Computed values

Crystal & Space group & Case & Method & Remark & Result & expt. \\
\hline
LaTcO$_5$ & Cmcm & - & r²SCAN & - & K$_0$ 49 GPa & - \\
NaIO3 & Pnma & - & r²SCAN & - & average volume per atom 14.8 Å³ per atom & volume 14.94 Å³/atom (diffraction) \\
ScZr2N3 & P-3m1 & - & phonons alone in r2SCAN, at 300 K & - & mean free path of conduction electrons at 300 K with the r2SCAN meta-GGA 6.3 nm & - \\
MnBe$_2$ & P6$_3$/mmc & - & r2SCAN, with independent particles & - & extinction coefficient k of the film at 193 nm 1.79; n (film, λ = 193 nm) 1.77; thickness for OD 3 at 193 nm 60 nm & - \\
ZrRhSi & P-62m & - & GGA-PBEsol & - & total magnetic moment per atom 0.00 Bohr magnetons per atom & - \\
(10-11)-oriented Sr$_3$In$_4$Ga$_2$As$_6$ surface & P6$_3$mc & - & r²SCAN & may be polar & surface energy γ 0.71 J/m^2 & - \\
Cu$_3$Ta$_7$O$_{19}$ & P6$_3$/m & - & BSE on r2SCAN & - & X-ray linear dichroism (XLD) at the oxygen K edge 0.98 Mb; E$_{CBM}$ − E$_{peak}$ for the first O K-edge XANES peak (BSE) 0.2 eV & - \\
Y8CuP5S3 & P63/mmc & - & r2SCAN, for the best-conducting or the mean polarisation & above a zero of ε1 at 1.56 eV that is too damped to count & first plasmon energy E$_p$ (best-conducting or mean polarisation) 17.06 eV & - \\
CdTiSnS$_4$Cl$_2$ & P3m1 & - & r2SCAN+rVV10 & - & K$_0$ 33 GPa & - \\
(100)-oriented ScZr$_3$N$_4$ surface & Pm-3m & - & r²SCAN & - & surface energy γ 1.54 J/m^2 & - \\
Zr7NbW & R3 & (11-23) surface & r²SCAN & - & surface energy γ 1.77 J/m^2 & - \\
ScTi$_{13}$N$_{16}$ & P4/mmm & - & r²SCAN & - & smallest principal plasma frequency ħω_p 5.09 eV; ratio of the second-largest to the largest principal plasma energy 1; planar-surface α$_s$ 51 %; visible light transmittance of a film 10 nm thick 42 %; LSPR quality factor −ε′/ε″ (λ = 633 nm) 0.00; reflectivity R(λ = 633 nm) 28 % & - \\